First-principles data

MgNiZn in Imma, no. 74 | HSE06 | density of states N(E) averaged over approximately EF ± 0.2 eV: 0.304 states/eV per atom
PtCd2 in Cmcm, no. 63, on the lattice of PtAg2 | HSE06 | calculated band gap: 0.00 eV
L12 Ni3Sn in Pm-3m, no. 221 | HSE06 | V/N: 12.5 Å³/atom; vs lab value: volume = 13.03 Å³/atom (diffraction)
TaNbCu3Al3 in P4mm, no. 99, +3% biaxial strain in the (001) plane, other dimensions held | HSE06 (remark: without LO-TO splitting) | highest phonon wavenumber at q = 0 (without LO–TO splitting): 301 cm^-1